DFT results

According to HSE06+D3, AlS (space group P63/mmc) (at 1.5 GPa) (remark: without LO-TO splitting) has a highest zone-center phonon frequency of 519 cm-1.
According to r²SCAN0, Ba2Ca2As2O (space group I4/mmm) has a calculated smallest direct gap of 2.013 eV.
At the PET-OMAD-S (machine-learned potential) level, ZnAlPSe (space group R3m) (+2.4% biaxial strain in the (0001) plane) shows an energy relative to the unstrained cell of 11.39 meV/atom and a mean in-plane stress, positive in tension of 3.457 GPa.
According to DD-r²SCANH, NaLi2BrI2 (space group I4/mmm) (at 1 GPa) has a calculated smallest direct gap of 6.626 eV.
According to hybrid DFT (HSE06), NbPd4 (space group I4/m) (remark: without LO-TO splitting) has a highest zone-center phonon frequency of 203 cm-1.
According to TM, Sr2CdS3 (space group Immm) has a volume of 24.8 Å³/atom.
At the mBEEF level, Co3RuGeSi3 (space group R3) shows a net magnetic moment of 0.17 μB/atom.
According to DFT-PBEsol, CdZn3Se3Te (space group R3m) (remark: doubtful) has a mean electronic relative permittivity of 8.162 and a long-wavelength refractive index (mean over directions) of 2.857.
At the DFT-PBEsol level, Cu3Zn (space group P-6m2) shows a phonon-limited resistivity at 300 K of 3.5 μΩ cm.
According to DFT-PBEsol, Al4InP3Se3 (space group Pmm2) has a calculated band gap of 1.02 eV.
At the RPA@r²SCAN level, VCr3 (space group Fm-3m) shows an energy of mixing from V and Cr in the Im-3m structure of -44.20 meV/atom.
At the evGW0@PBEsol level, sinoite (disilicon dinitride oxide) (-1.6% biaxial strain in the (100) plane) shows a calculated band gap of 7.43 eV.
According to hybrid DFT (HSE06), LiMg3Zn6Al2 (space group R3m) has a density of states within about 0.4 eV of the Fermi level of 0.256 states/eV per atom and an energy of mixing from Mg2Zn3Al and Li2Zn3Al in the R-3m structure of -9.686 meV/atom.
At the DFT (LDA) level, TiMo2CN2 (space group I4mm) shows a volume of 9.8 Å³/atom.
At the PET-OMat-S (machine-learned potential) level, Li2BaBiP (space group I4mm) (remark: without LO-TO splitting) shows a highest zone-center phonon frequency of 347 cm-1.
At the hybrid DFT (HSE06) level, CoPt2Al4 (space group R-3m) (-1.2% biaxial strain in the (0001) plane) shows a density of states within about 0.2 eV of the Fermi level of 0.121 states/eV per atom, an energy relative to the unstrained cell of 4.387 meV/atom and a mean in-plane stress, positive in tension of -4.184 GPa.
According to PET-OMat-S (machine-learned potential), YCuRh2C (space group P4/mmm) has an elastic constant C44 of 15.01 GPa, a Poisson's ratio (Hill average) of 0.417, a longitudinal speed of sound in a polycrystal of 4.896 km/s, a transverse speed of sound in a polycrystal of 1.848 km/s and an elastic Debye temperature of 256.6 K.
According to DFT-PBEsol, ZnGa2Se2S2 (space group C2) has a mean electron effective mass of 0.16 m_e.
At the DFT-PBEsol level, ScPS2 (space group Cm) (remark: without LO-TO splitting) shows a highest zone-center phonon frequency of 448 cm-1.
At the optB88-vdW level, ZrCuAg2 (space group I-4m2) shows a density of states within about 0.2 eV of the Fermi level of 0.816 states/eV per atom and a mean Fermi velocity of 3.939 10⁵ m/s.
At the DFT (r2SCAN) level, aluminium telluride (space group Cc) (at 1 GPa) (remark: without LO-TO splitting) shows a highest zone-center phonon frequency of 364 cm-1.
At the DFT (r2SCAN) level, In3Ga2AsSb4 (space group R3m) (-0.75% uniaxial strain along [0001]) shows a lowest optical phonon at the zone centre (negative if imaginary) of 27.75 cm⁻¹.
According to DFT (r2SCAN), Mg2NiPd (space group Fm-3m) (on the lattice of Mg2NiCu) has a mean distance to the nearest neighbour of 2.656 Å and a mean distance from the Pd site to its 8 nearest neighbours of 2.656 Å.
According to hybrid DFT (HSE06), GaAl2As3 (space group C222) (remark: doubtful) has a mean electron effective mass of 0.33 m_e.
According to DFT (r2SCAN), Li2CrOF5 (space group Cm) has a lowest optical phonon at the zone centre (negative if imaginary) of 107.5 cm⁻¹.
At the PET-OMat-S (machine-learned potential) level, BC8 silicon (+1.5% biaxial strain in the (110) plane) (remark: metallic, and in good metals electrons carry most of the heat; the lattice part leaves out scattering by electrons, so may be too high) shows a lowest optical phonon at the zone centre (negative if imaginary) of 157.4 cm⁻¹, a mean lattice thermal conductivity at 300 K of 26.94 W/(m K) and a mean lattice thermal conductivity at 300 K with a single isotope of each element of 27.65 W/(m K). As measured, unstrained Si (Ia-3) has a thermal conductivity of 20 W/(m K) (polycrystal, 300 K, measured total).
According to PET-OMAD-S (machine-learned potential), Cd3Zn3S5Se (space group P3m1) has a bulk modulus of 64 GPa.
At the DFT (r2SCAN) level, Ti3Ag (space group P63/mmc) (remark: doubtful: the cell and its end members may not have kept one structure) shows an energy of mixing from Ti and Ag in the P63/mmc structure of 130.4 meV/atom.
At the optPBE-vdW level, NbCr2C2N (space group Amm2) (on the lattice of NbW2C2N) shows a density of states within about 0.2 eV of the Fermi level of 0.370 states/eV per atom.
At the r²SCAN+D3(BJ) level, Al2SSe2 (space group Cc) shows a lowest optical phonon at the zone centre (negative if imaginary) of 74.57 cm⁻¹, a mean electronic relative permittivity of 5.088 and a long-wavelength refractive index (mean over directions) of 2.256.
According to rVV10, Hf2ZrSe2Te4 (space group P3m1) (+1.6% uniaxial strain along [11-20], other dimensions held) has a calculated band gap of 0.00 eV.
According to DFT (r2SCAN), NaGeP (space group R3m) has a lattice constant a of 3.633 Å, a lattice constant c of 16.95 Å, a density of 3.254 g/cm³ and a mean distance to the nearest neighbour of 2.602 Å.